## Au2CuInBi (P3m1)
DFT (r2SCAN) results
remark: doubtful
cell parameter along the c axis: 5.865 Å

## h-BN (P63/mmc), -0.8% uniaxial strain along [11-20]
DFT (PBEsol) results
calculated band gap E_g: 3.46 eV
measured: unstrained BN (hexagonal layered, P63/mmc): band gap 6.08 eV (two-photon excitation spectroscopy)

## La₃NbO₇ (#63)
DFT (PBE) results
maximum distance from La to its first-shell neighbors: 2.762 Å

## 2H-CuInO₂
DFT (PBE) results
remark: doubtful
hole effective mass (harmonic mean over directions): 2.813 m_0